[PBEsol] trinickel boride (Pnma, no. 62), (201) slab, NSP calculation: workfunction = 5.1 eV
[r2SCAN+rVV10] Ta5W3 intermetallic (P4/mmm, no. 123), (103) slab: workfunction = 4.6 eV
[r²SCAN] Hf3Ir2In3 intermetallic (P-62m, no. 189): ΔH_f = -0.7 eV atom⁻¹
[r2SCAN+rVV10] bismuth gallium telluride (BiGaTe) (Pnma, no. 62): modulus of rigidity = 19 GPa, Young modulus = 47 GPa
[r²SCAN] potassium samarium fluoride (KSmF4) (Pnma, no. 62): atomic volume = 15 Å3/atom; vs expt.: volume = 15.10 Å³/atom (diffraction)
[r²SCAN] scandium magnesium oxide (Sc6Mg2O) (Fm-3m, no. 225): atomic volume = 21 Å3/atom
[DD-RSH-CAM with spin-orbit coupling] potassium zinc selenide (K2Zn3Se4) (Ibam, no. 72): calculated smallest vertical gap relative to the band gap E_g, both from DD-RSH-CAM = 0.05 eV
[PET-MAD] Hf3BN2 (Immm), (010) surface: ΔE_ads of undissociated N2 (relaxed and computed with an ML potential) = -0.93 eV
[r²SCAN] SnZnSbP (Cc, no. 9): crystal density = 5.24 g/cm3, signed distance to the hull of all other phases (positive above) = 27 meV/atom, cohesive energy = 2.83 eV atom⁻¹
[r2SCAN+rVV10] OsZn16Sn15Sb16P16 (P1): bulk modulus K = 62 GPa
[HSE06] titanium tin oxide (Ti2SnO6) (P-31m, no. 162): calculated lowest direct bandgap = 4.03 eV, calculated fundamental gap including spin–orbit effects = 3.53 eV, crystal density = 5.37 g/cm3, signed distance to the hull of all other phases (positive above) = 61 meV/atom
[an estimate of Ce³⁺'s light (PBEsol ΔSCF and a learned potential's force constants)] barium strontium zinc sulfide (BaSrZnS3) (Pnma, no. 62): estimated Ce³⁺ Stokes shift = 0.23 eV, estimated bandwidth of each component of the Ce³⁺ emission doublet at 300 K = 189 meV
[r²SCAN] ordered CdTe0.875S0.125 (F-43m, no. 216) (remark: no self-trapped carrier was found): self-trapping energy of the hole polaron = 0.00 eV
[r²SCAN] WCd16Hg15O16Se16 (P1, no. 1): bulk modulus K = 56 GPa
[r²SCAN] Ce2Nd2O7 (Cmcm): atomic volume = 15 Å3/atom
[r²SCAN] Y4IrCu3 (Im-3m), (110) surface: surface energy = 1.2 J m⁻²